First-principles data

PBEsol+D3(BJ) predicts that an ultrathin sheet of diantimony triselenide (Pnma, #62) (1L) has a valence band maximum below the vacuum level of 5.21 eV. When Sb2Se3 (orthorhombic, Pbnm setting, Pnma) is measured, the ionisation energy is 5.13 eV ((100) face, XPS valence band edge and secondary electron cut-off).